* ordered InSe0.5S0.5 (space group R3m, No. 160): DFT (LDA) volume per atom 26.3 Å3/atom
* ordered Hf0.75Zr0.25O2 (space group P-42m, No. 111), under uniaxial strain of -2% in the [001] direction: PET-OMat-S+D3(BJ) (machine-learned potential) volume per atom 10.9 Å3/atom
* fluorite-type CuAl2 (space group Fm-3m, No. 225), -3% (001) biaxial strain: PBEsol+D3(BJ) volume per atom 14.7 Å3/atom [measured: unstrained CuAl2 (I4/mcm): volume = 14.96 Å³/atom (diffraction)]
* ordered In1.5Al1.5NAs2 (space group P3m1, No. 156), at 1 gigapascals: PET-OMat-S (machine-learned potential) volume per atom 21.3 Å3/atom